Calculated properties

Compound  Space group  Case  Functional  Remark  Result  measured
Fe<sub>2</sub>K<sub>3</sub>O<sub>4</sub>  Fdd2  -  r²SCAN+U  -  shear modulus μ 33 GPa; Young's modulus (Y) 85 GPa  -
NO<sub>5</sub>Sc<sub>6</sub>  C2/m  spin-orbit: if heavy  isotropic Eliashberg theory in r²SCAN  -  r2SCAN-based isotropic Migdal–Eliashberg critical temperature corrected for spin-orbit interaction where applicable 3.2 K  -
Ca7LuPd8  Pm-3m  spin-orbit: if heavy  Ziman's formula (on r²SCAN's electron-phonon coupling, with PBEsol's spin-orbit correction)  -  r2SCAN phonon-limited temperature coefficient of resistivity α at 300 K with any correction for spin-orbit coupling 0.344 % per K  -
Ta2CN  P63/mmc  -  G0W0@r²SCAN  -  inelastic lifetime τ of 2 eV electrons in the G0W0 approximation 12.8 fs; inelastic mean free path of electrons at 2 eV from one-shot GW 5.7 nm; inelastic mean free path of electrons at 5 eV from one-shot GW 0.9 nm; G0W0 hole lifetime at 2 eV 4.6 fs; hole λ<sub>inel</sub> (2 eV, G₀W₀) 1.9 nm  -
CoInRu<sub>3</sub>Sc<sub>3</sub>  R-3m  -  r2SCAN  -  atomic volume 16.1 Å³ per atom  -
lithium orthovanadate  I-42m  -  r²SCAN+U  -  atomic volume 10.5 Å³ per atom  Li3VO4 (Pmn21): volume = 10.65 Å³/atom (diffraction)
Ga<sub>4</sub>SiTe<sub>4</sub>  I-4  -  HSEsol  without LO-TO splitting  highest optical phonon frequency at Γ 387 cm^-1  -
Ga13O2N11  I-4m2  -  PBEsol  -  total magnetic moment per atom 0.00 μ_B/atom  -
CaFe2O4-type calcium gallate  -  -  DD-RSH-CAM with spin-orbit coupling  -  computed energy gap 6.31 eV  -
BrDyI<sub>3</sub>In  P2<sub>1</sub>/c  -  r²SCAN+rVV10  -  ΔE<sub>f</sub> -1.34 eV atom⁻¹  -
Sr<sub>2</sub>C<sub>12</sub>HF  P3m1  -  r2SCAN  -  atomic volume 11.4 Å³ per atom  -
BeO<sub>6</sub>V<sub>2</sub>  C2  element: V  harmonic phonons in HSE06 (as a correction to r²SCAN's)  relaxed again to a volume 8% larger than its try's  lowest HSE06 optical phonon frequency at Γ (negative if imaginary) 69 cm^-1; HSE06 highest zone-center phonon frequency without the non-analytical correction 1091 cm^-1; phonon ω<sub>min</sub> over cell-doubling q (HSE06, < 0 if imaginary) 26 cm^-1; highest phonon wavenumber from the HSE06 hybrid functional 1122 cm^-1  -